Simulation summary

Measurements on Ta2Sn2O7 (Fd-3m) find a = 10.47 Å (diffraction). Within AM05, Ta2Sn2O7 (Fd-3m) is found to have a cell parameter a of 10.616 Å.

C15 ZrCr2 (Fd-3m) was studied in r2SCAN+D4 (remark: in its own antiferromagnetic order), where its net magnetization equals 0.00 μB/atom.